We ran r2SCAN on ZrNbO4 (P21212) and found that its formation energy is -3.21 eV per atom.

When zinc germanium nitride (R3m) is calculated with PBEsol, the formation energy is -0.27 eV per atom.

We ran PBE on WAs2O7 (P21/c) (under biaxial strain of +0.8% in the (010) plane) and found that its electron band mass is 1.05 m0.

We ran PET-OMat-S (machine-learned potential) on TaNb4P5 (Amm2) and found that its G_VRH is 118.8 GPa, its isotropic Young's modulus in the Voigt–Reuss–Hill (VRH) scheme is 294.4 GPa, its VRH Poisson's ratio is 0.239, its longitudinal wave speed c_L in a polycrystal is 6.905 km s⁻¹, its transverse sound velocity v_t of the polycrystalline aggregate is 4.042 km s⁻¹ and its Debye temperature derived from elastic moduli is 527.8 K.

We ran MACE-MPA-0 (machine-learned potential) on Be2Ge (Fm-3m) (+1.5% biaxial strain in the (110) plane) and found that its lowest optical phonon frequency at Γ (imaginary shown as negative) is 264.8 cm-1.

When GeSi2 (Cm) (+0.75% biaxial strain in the (001) plane) is calculated with Tersoff (force field), the E(ε) − E(0) is 1.132 meV/atom and the avg. in-plane stress (+ = tension) is 1.153 GPa.

When CdI2-type hafnium diselenide is calculated with PET-MAD-S 1.6+D3(BJ) (machine-learned potential) (remark: without LO-TO splitting), the highest phonon wavenumber at q = 0 (without LO–TO splitting) is 230 cm-1.

We ran PET-OMat-S (machine-learned potential) on thorium ruthenium silicide (ThRu3Si2) (P6/mmm) and found that its lowest optical phonon frequency at Γ (imaginary shown as negative) is 13.59 cm-1.

When ZrSiC2 (P63mc) is calculated with HSE06@PBE, the computed lowest direct band-gap energy E_dir is 1.708 eV.

When Co3Ag intermetallic (Pmmm) (under biaxial strain of -3% in the (001) plane) is calculated with PBEsol, the d_max from Ag to its first coordination shell is 2.803 Å and the (001) out-of-plane strain is 4.462 %.

We ran PBE on ordered Sn0.25Si0.25Ge0.5 (R3m) (remark: doubtful) and found that its electronic DOS in a window of about ±0.2 eV centered on the Fermi energy is 0.053 states/eV per atom.

We ran HSE06 on ordered Sc0.25Ga0.25Al0.5N (P3m1) and found that its computed band-gap energy is 4.13 eV.

When ordered Ga0.75Al0.25As (Pmm2) is calculated with PBEsol, the d_max from As to its first coordination shell is 2.458 Å.

When CdI2-type FeBr2 (P-3m1) (+0.5% uniaxial strain along [11-20]) is calculated with rev-vdW-DF2, the atomic volume is 24.3 A^3/atom. Measurements on unstrained FeBr2 (P-3m1) find a volume of 25.63 Å³/atom (293 K, diffraction).

When AsAl2BN4 (Pm) (under biaxial strain of +1.5% in the (001) plane) is calculated with PBEsol0, the computed lowest direct band-gap energy E_dir is 4.081 eV.

When chromium titanium niobium nitride (CrTiNbN3) (P3m1) (under biaxial strain of -2% in the (11-20) plane) is calculated with PET-OMat-S (machine-learned potential), the E(ε) − E(0) is 11.43 meV/atom and the avg. in-plane stress (+ = tension) is -9.822 GPa.